Calculated properties

Formula	Space group	System	Functional	Total magnetic moment per atom [μB/atom]	expt.
VPd6Au2	C2/m	-	HSE06	0.22	-
NdIrP	I41md	-	N12	1.08	-
HfVSn2O8	Immm	-	HISS	0.08	-
ordered Ba0.5Sr0.5	-	film with its surfaces parallel to the (10-10) planes, about 11 Å thick, with Eu for the outermost Ba	HSEsol	1.30	-
Li14Cu2O9	P-3	-	N12	0.08	-
CrSCl	P3m1	2D sheet, 3 layers	PBEsol+SOC	1.00	-
(100)-oriented BaCrS2 surface	P4/nmm	11.4 Å film	TASK	1.00	-
FeNi2	Cmcm	-	HISS	1.58	FeNi2 (alloy, Fm-3m): saturation moment per atom 1.444 μB (2 K, SQUID)
AuCrTe2	R-3m	(11-20) surface, 3.9 Å film	PBEsol	0.75	-
PtFeO2	-	(11-20) film, about 8 Å thick (on the ordered crystal's own axes), with Co for the outermost Fe	vdW-DF2	0.35	-
EuHBr	P4/nmm	(100) surface, 8.1 Å film	HISS	2.33	-
(0001)-oriented Mn2Ga2Si surface	P-3m1	10.0 Å film	r2SCAN	1.01	-
ScHfRhCo	F-43m	(110) surface, 8.9 Å film	PBEsol	0.00	-
(11-20)-oriented UPt surface	R-3m	7.1 Å film	HSE06	1.20	-
(110)-oriented ScHfCoZn surface	P4mm	6.7 Å film	HSE06	0.00	-
MgHg2MnTe4	P-4m2	-	HSE06	0.62	-